Computed values

* FePdF6 [R-3]: r2SCAN+U mass density 4.54 g/cc
* Hg3Na5 [I4/mcm, tetragonal]: DFT (PBE) mean atomic volume 28.6 Å³/atom
* KTaSe3 [C2221]: hybrid DFT (HSE06) total magnetic moment per atom 0.00 μB/atom
* NaAuF6 [Fm-3m]: DFT (r2SCAN) mass density 3.82 g/cc, formation energy with respect to competing phases 27 meV/atom, cohesion energy 2.82 eV per atom
* LiYSe2 [R-3m]: DFT (r2SCAN) mass density 4.54 g/cc, formation energy with respect to competing phases -51 meV/atom, cohesion energy 4.65 eV per atom
* PdMnLa2O6 [P21/c, monoclinic]: DFT (r2SCAN) E_form -2.60 eV per atom
* Y2NaKSe4 [R-3m, rhombohedral]: r2SCAN+rVV10 E_form -2.03 eV per atom
* AgCu3I4 [P-43m]: hybrid DFT (HSE06) calculated minimum vertical gap between the valence and conduction bands 2.74 eV
* NbYCa2O6 [P21/c, monoclinic]: DFT (PBE) calculated minimum vertical gap between the valence and conduction bands 3.55 eV
* CsTl2Cl3 [P-3m1]: DFT (PBE) total magnetic moment per atom 0.00 μB/atom
* ordered FrI0.5Br2.5 [Cm, monoclinic]: r2SCAN+rVV10 total magnetic moment per atom 0.00 μB/atom
* BiSrK [Pnma, orthorhombic]: r2SCAN+rVV10 E_form -0.88 eV per atom
* CuCo2O4 [Fd-3m]: DFT (PBE) shear modulus μ 52 GPa, modulus of elasticity 145 GPa
* ordered PtI0.5Br1.5 [Cc, monoclinic]: HSE06+D3 total magnetic moment per atom 0.00 μB/atom
* Li2SiS3 [Cmc21, orthorhombic]: DFT (r2SCAN) mass density 1.95 g/cc, formation energy with respect to competing phases -10 meV/atom, cohesion energy 3.99 eV per atom; vs expt.: density = 1.97 g/cm³ (equilibrium orthorhombic, calculated from lattice parameters)
* LuB6 [Pm-3m]: DFT (r2SCAN) E_form -0.34 eV per atom
* U2PbO4Br4 [C2/m, monoclinic]: r2SCAN+rVV10 bulk modulus K 34 GPa
* UOSe [P4/nmm, tetragonal]: DFT (r2SCAN) mean atomic volume 18.0 Å³/atom; vs expt.: volume = 17.61 Å³/atom (100 K, diffraction)
* Cr2F9 [P1]: r2SCAN+U E_form -2.40 eV per atom
* Cr2FeCl6 [Pnnm, orthorhombic]: r2SCAN+U maximum on-site magnetic moment 3.57 μB, magnetization 0.23 T, energy by which FM order is favored over the best competing order -20 meV per magnetic atom
* Rb2SbBrCl4 [Cm, monoclinic]: G0W0@r2SCAN, before the exciton calculated Eg (G0W0, no excitonic correction) 5.29 eV
* SnMnO4 [P2/c, monoclinic]: r2SCAN+rVV10 maximum on-site magnetic moment 2.45 μB, magnetization 0.00 T, energy by which FM order is favored over the best competing order -3.7 meV per magnetic atom
* AcTeBr [Pnma, orthorhombic]: r2SCAN+D4 E_form -2.15 eV per atom
* Pb3Lu [Pm-3m, cubic]: DFT (r2SCAN) E_form -0.22 eV per atom
* BaGaSiH [P-3m1]: DFT (r2SCAN) E_form -0.52 eV per atom
* Cr5Cs12O16F7 [R3, rhombohedral]: r2SCAN+U (remark: the magnetic order is undecided) total magnetic moment per atom 0.07 μB/atom
* Rb2CuTaS4 [C2]: an optimally tuned hybrid (PBE-based) tuned fraction of short-range exact exchange 29.5 %, second central moment of the Wannier function used in the tuning procedure 2.27 Å²
* hR24-WB3 [R-3m, rhombohedral]: DFT (r2SCAN) shear modulus μ 254 GPa, modulus of elasticity 594 GPa
* Zr3Yb2O8 [C2/m, monoclinic]: hybrid DFT (HSE06) calculated energy band gap 1.20 eV
* α-Cs3Sb2Cl9 [P-3m1, trigonal]: hybrid DFT (HSE06) calculated minimum vertical gap between the valence and conduction bands 2.99 eV; vs expt.: Cs3Sb2Cl9 (orthorhombic beta phase, Pnma): optical gap = 2.86 eV (UV-vis absorption)
* Al3BO6 [P21]: DFT (r2SCAN) shear modulus μ 146 GPa, modulus of elasticity 362 GPa
* ReGdB2 [Pnma, orthorhombic]: DFT (r2SCAN) total magnetic moment per atom 1.75 μB/atom